First-principles data

According to GGA-PBEsol, rock-salt NTi (under an applied pressure of 12 GPa) has a lattice parameter a of 4.153 Å, a theoretical density of 5.737 g cm⁻³, a mean nearest-neighbour (NN) spacing of 2.077 Å, a minimum first-shell coordination distance d_min of N of 2.077 Å, a maximum distance from N to its first-shell neighbors of 2.077 Å and a relative volume change of -3.627 %. When NTi (Fm-3m) at ambient pressure is measured, a = 4.244 Å. When NTi (face-centred cubic, Fm-3m) at ambient pressure is measured, the density is 5.43 g/cm³.
At the PET-OMat-S (machine-learned potential) level, BaHSiY (space group P-6m2) (remark: without LO-TO splitting) shows a maximum zone-center phonon frequency (no LO-TO splitting) of 679 cm⁻¹.
At the GGA-PBE level, ordered W0.25Mo0.75N (space group P-3m1) ((0001) in-plane biaxial strain of -2%) shows a lattice parameter a of 2.800 Å, a cell length c of 11.59 Å, a theoretical density of 11.13 g cm⁻³, a mean nearest-neighbour (NN) spacing of 2.154 Å, a minimum first-shell coordination distance d_min of N of 2.133 Å and a maximum distance from N to its first-shell neighbors of 2.203 Å.
At the GGA-PBEsol level, LaNaO2 (space group R-3m) shows a computed Eg (direct) of 4.443 eV.
According to GGA-PBEsol, AlGaNSb (space group Pmm2) (remark: doubtful) has a ΔHf of -0.20 eV atom⁻¹.
At the GGA-PBEsol level, CoRuNi (space group P3m1) shows a ΔHf of 0.16 eV atom⁻¹.
At the GGA-PBEsol level, 2H-CuInO2 (space group P63/mmc) (+2% uniaxial strain parallel to [0001]) shows a strain-induced change in total energy of 4.090 meV per atom and a stress along the uniaxial loading direction (positive for tension) of 4.956 GPa.
According to GGA-PBEsol, GeO6Si2 (space group C2) ((001) in-plane biaxial strain of -1.2%) has a maximum distance from Ge to its first-shell neighbors of 1.742 Å and an out-of-plane strain ε⊥ for the (001) orientation of 0.453 %.
According to GGA-PBE, cubic CaTiO3 (space group Pm-3m) has a lowest Γ-point phonon frequency excluding acoustic modes (imaginary reported as negative) of -147.1 cm⁻¹.
According to PBE+D3, ordered In0.5Ga0.5N (space group R3m) has a computed Eg (direct) of 0.226 eV. In experiments on In0.5Ga0.5N (alloy, wurtzite, P63mc), the band gap is 1.75 eV (film, 295 K, optical absorption).
According to PBE+D3(BJ), beta-K2SO4-type Ba2O4Si (under an applied pressure of 8 GPa) has a computed Eg (direct) of 5.195 eV.
According to GGA-PBE, GaIn2Lu (space group P4/mmm) has a V/N of 22.5 A^3/atom.